Calculated properties

Formula & Space group & Case & Theory & Result & experiment \\
\hline
Co4AgSn5 & P4/mmm & - & rev-vdW-DF2 & density of states within about 0.2 eV of the Fermi level 0.746 states/eV per atom; spin polarisation near the Fermi level -47.55 %; largest spin moment on one atom 0.634 μB & - \\
MnP$_2$PdZr$_4$ & No. 6 & - & DFT-LDA & density of states within about 0.2 eV of the Fermi level 0.874 states/eV per atom; spin polarisation near the Fermi level -5.38 %; largest spin moment on one atom 1.237 μB & - \\
AlB$_2$Fe$_2$ MAB phase & - & - & r2SCAN meta-GGA & density of states within about 0.2 eV of the Fermi level 0.141 states/eV per atom; spin polarisation near the Fermi level 64.93 %; largest spin moment on one atom 1.603 μB & ordered moment 1 μB (orthorhombic AlFe2B2 type, powder, for Fe, magnetometry) \\
Ba$_2$CoCuN & No. 123 & - & r2SCAN meta-GGA & density of states within about 0.2 eV of the Fermi level 0.453 states/eV per atom & - \\
GeHfPt & No. 186 & - & r2SCAN meta-GGA & density of states within about 0.2 eV of the Fermi level 0.233 states/eV per atom; shear modulus (Hill average) 62.72 GPa; Young's modulus (Hill average) 165.7 GPa; energy relative to the Pnma structure 6.79 meV/atom; Poisson's ratio (Hill average) 0.321; longitudinal speed of sound in a polycrystal 4.119 km/s & - \\
Au$_2$Cd$_3$Sc$_2$ & No. 166 & (0001) in-plane biaxial strain of -3.6% & AM05 & density of states within about 0.2 eV of the Fermi level 0.505 states/eV per atom & - \\
AgAl$_4$Cu$_2$ & No. 166 & in the AgCu$_2$Sn$_4$ lattice & r2SCAN+SOC & density of states within about 0.2 eV of the Fermi level 0.323 states/eV per atom & - \\
C$_3$Si$_2$ & No. 44 & P = 1 GPa & GFN1-xTB (tight binding) & density of states within about 0.2 eV of the Fermi level 0.203 states/eV per atom & - \\
CoPt3Ni2Ti3 & Imm2 & - & DFT (PBEsol) & density of states within about 0.2 eV of the Fermi level 1.218 states/eV per atom & - \\
B11 CuTi & - & - & DFT (PBEsol) & density of states within about 0.2 eV of the Fermi level 0.603 states/eV per atom; mean Fermi velocity 3.927 10⁵ m/s & - \\
Ag$_7$Al & No. 69 & [010]–[100] shear strain: +4.5% & DFT-LDA & density of states within about 0.2 eV of the Fermi level 0.288 states/eV per atom & - \\
Cu$_2$N$_2$Ti & No. 164 & - & HISS & density of states within about 0.2 eV of the Fermi level 0.101 states/eV per atom & - \\
PuSb & P4/mmm & - & DFT (PBEsol) & density of states within about 0.2 eV of the Fermi level 2.400 states/eV per atom; mean Fermi velocity 1.344 10⁵ m/s; spin polarisation near the Fermi level 80.87 %; largest spin moment on one atom 5.263 μB & PuSb (Fm-3m): ordered moment 0.63 μB (for Pu) \\
Ge$_2$HfSi$_2$Ti$_3$ & No. 6 & uniaxial strain ε = +0.5% along [001] & DFT (PBEsol) & density of states within about 0.2 eV of the Fermi level 0.302 states/eV per atom; energy relative to the unstrained cell 0.196 meV/atom; uniaxial stress, positive in tension 0.775 GPa & - \\
Cu$_2$Se$_4$Si & No. 121 & +2.4% biaxial strain parallel to (110), zero out-of-plane strain & DFT (PBEsol) & density of states within about 0.2 eV of the Fermi level 0.775 states/eV per atom; energy relative to the unstrained cell 7.470 meV/atom; mean in-plane stress, positive in tension 2.275 GPa & - \\
Hf$_2$PtW & No. 123 & - & BEEF-vdW & density of states within about 0.2 eV of the Fermi level 0.684 states/eV per atom; mean Fermi velocity 4.476 10⁵ m/s; shear modulus (Hill average) 68.63 GPa; Young's modulus (Hill average) 182.5 GPa; elastic constant C11 256.4 GPa; elastic constant C12 159.4 GPa & - \\
BaSiZn & No. 194 & (10$\bar{1}$0) in-plane biaxial strain of -1.2% & DFT (PBEsol) & density of states within about 0.2 eV of the Fermi level 0.333 states/eV per atom; energy relative to the unstrained cell 2.454 meV/atom; mean in-plane stress, positive in tension -1.240 GPa & - \\
Ir$_3$Si$_4$ & No. 166 & - & DFT (PBEsol) & density of states within about 0.2 eV of the Fermi level 0.283 states/eV per atom & - \\
BaHg$_4$Sr$_2$ & No. 71 & -4.5% biaxial strain parallel to (001), zero out-of-plane strain & MS-B86bl & density of states within about 0.2 eV of the Fermi level 0.718 states/eV per atom & - \\
FePdS2 & P-6m2 & at 4 GPa & DFT (PBEsol) & density of states within about 0.2 eV of the Fermi level 0.848 states/eV per atom; mean Fermi velocity 2.574 10⁵ m/s; spin polarisation near the Fermi level -22.93 %; largest spin moment on one atom 0.803 μB; magnetocrystalline anisotropy per volume (positive for an easy axis) -0.383 MJ/m³; orbital moment of the most magnetic element 0.045 μB & - \\
Au$_4$Mn$_2$Zn$_3$ & No. 12 & - & HSE06 hybrid DFT & density of states within about 0.2 eV of the Fermi level 0.264 states/eV per atom; spin polarisation near the Fermi level -12.96 %; largest spin moment on one atom 4.511 μB & - \\
PdSe$_2$ & No. 58 & - & r2SCAN+SOC & density of states within about 0.2 eV of the Fermi level 0.559 states/eV per atom & - \\
In$_3$Se$_4$ & No. 166 & P = 1 GPa & BEEF-vdW & density of states within about 0.2 eV of the Fermi level 0.180 states/eV per atom & - \\
AlCNb$_2$ & No. 194 & in the Zr$_2$AlC lattice & optB86b-vdW & density of states within about 0.2 eV of the Fermi level 0.502 states/eV per atom & - \\